Within r²SCAN, trigonal SrCr2Sb2 (space group No. 164) (remark: without LO-TO splitting) is found to have a highest zone-center phonon of 199 cm-1. orthorhombic V2Al (space group No. 63) was studied in PBEsol (remark: without LO-TO splitting), where its highest zone-center phonon equals 390 cm-1. tetragonal Ga2AlP2Sb (space group No. 119) was studied in PBEsol (remark: without LO-TO splitting), where its highest zone-center phonon equals 410 cm-1. Within r²SCAN, orthorhombic Hg3PbS3Te (space group No. 31) (remark: without LO-TO splitting) is found to have a highest zone-center phonon of 289 cm-1. Within PET-OMAD-S (machine-learned potential), rhombohedral Mg4HgSTe4 (space group No. 160) (remark: without LO-TO splitting) is found to have a highest zone-center phonon of 350 cm-1. MgRhPdZn (space group F-43m) was studied in r²SCAN (remark: without LO-TO splitting), where its highest zone-center phonon equals 303 cm-1. Within PBEsol, MgCaZn3Se5 (space group Imm2) (remark: without LO-TO splitting) is found to have a highest zone-center phonon of 324 cm-1. cubic MgZrNi2 (space group No. 225) (+0.75% shear strain between [001] and [110]) was studied in PET-MAD-S 1.6 (machine-learned potential) (remark: without LO-TO splitting), where its highest zone-center phonon equals 295 cm-1. Rb2TaMnF6 (space group Fm-3m) was studied in PBEsol (remark: without LO-TO splitting), where its highest zone-center phonon equals 411 cm-1. cubic Nb2VMo (space group No. 216) was studied in PBEsol (remark: without LO-TO splitting), where its highest zone-center phonon equals 259 cm-1. tetragonal ordered LaAs0.5Sb0.5 (space group No. 123) was studied in HSE06 (remark: without LO-TO splitting), where its highest zone-center phonon equals 154 cm-1. KAgTe (space group P4/nmm) was studied in HSE06 (remark: without LO-TO splitting), where its highest zone-center phonon equals 124 cm-1. cubic MgLu3O (space group No. 221) was studied in r²SCAN (remark: without LO-TO splitting), where its highest zone-center phonon equals 367 cm-1. Within SevenNet-l3i5 (machine-learned potential), tetragonal CuSc3As2Te2 (space group No. 115) (remark: without LO-TO splitting) is found to have a highest zone-center phonon of 222 cm-1. Within r²SCAN, monoclinic CdHgZn2Se4 (space group No. 8) (-2% uniaxial strain along [100]) (remark: without LO-TO splitting) is found to have a highest zone-center phonon of 208 cm-1. Within HISS, cubic MgPd2In (space group No. 225) (on the lattice of TiPd2In) (remark: without LO-TO splitting) is found to have a highest zone-center phonon of 256 cm-1. Within PET-OMat-S (machine-learned potential), rhombohedral Lu2N (space group No. 166) (remark: without LO-TO splitting) is found to have a highest zone-center phonon of 371 cm-1. Within PBEsol, TlAgSe (space group P4/nmm) (remark: without LO-TO splitting) is found to have a highest zone-center phonon of 145 cm-1. hexagonal NiNbP2 (space group No. 194) was studied in PBEsol (remark: without LO-TO splitting), where its highest zone-center phonon equals 363 cm-1. Within BLYP, Hf3Fe2Ni (space group P4/mmm) (remark: without LO-TO splitting) is found to have a highest zone-center phonon of 208 cm-1. Within PBEsol, Ti4MoWAl6 (space group C2/m) (+1.6% uniaxial strain along [010], other dimensions held) (remark: without LO-TO splitting) is found to have a highest zone-center phonon of 360 cm-1. orthorhombic SnO2 (stannic oxide) (space group No. 61) was studied in PBEsol (remark: without LO-TO splitting), where its highest zone-center phonon equals 734 cm-1. Measurements on SnO2 (rutile, P42/mnm) find a highest zone-centre phonon of 779.5 cm⁻¹ (powder, 80 K, Raman spectroscopy). LaCuO2 (space group P63/mmc) was studied in AM05 (remark: without LO-TO splitting), where its highest zone-center phonon equals 696 cm-1. In the lab, LaCuO2 (3-layer polytype, R-3m) shows a highest zone-centre phonon of 652 cm⁻¹ (powder, Raman). Within HSE06, rhombohedral ScBiS3 (space group No. 161) (-1.6% uniaxial strain along [1-100]) (remark: without LO-TO splitting) is found to have a highest zone-center phonon of 345 cm-1. Within PBEsol, monoclinic AgSbS (space group No. 12) (remark: doubtful: it relaxed to a cell whose proportions differ from the given one's by over 8%; without LO-TO splitting) is found to have a highest zone-center phonon of 260 cm-1. Within r2SCAN+D3(BJ), HfZr3I8 (space group R3m) (remark: without LO-TO splitting) is found to have a highest zone-center phonon of 227 cm-1. Within PET-OMat-S (machine-learned potential), rhombohedral Ca2Rh3Al (space group No. 166) (remark: without LO-TO splitting) is found to have a highest zone-center phonon of 323 cm-1. Within r²SCAN, tetragonal Fe2CoGe (space group No. 123) (+0.5% biaxial strain in the (100) plane) (remark: without LO-TO splitting) is found to have a highest zone-center phonon of 278 cm-1. ilmenite-type ZnGeO3 (space group R-3) was studied in r2SCAN+D3(BJ)-ATM (remark: without LO-TO splitting), where its highest zone-center phonon equals 713 cm-1. monoclinic Sr3Al2As4 (space group No. 12) was studied in PET-OMAD-S (machine-learned potential) (remark: without LO-TO splitting), where its highest zone-center phonon equals 369 cm-1. orthorhombic Be2HgSSe2 (space group No. 36) was studied in r²SCAN (remark: without LO-TO splitting), where its highest zone-center phonon equals 524 cm-1. Cu2Pt3 (space group P-3m1) was studied in PBEsol (remark: without LO-TO splitting), where its highest zone-center phonon equals 256 cm-1.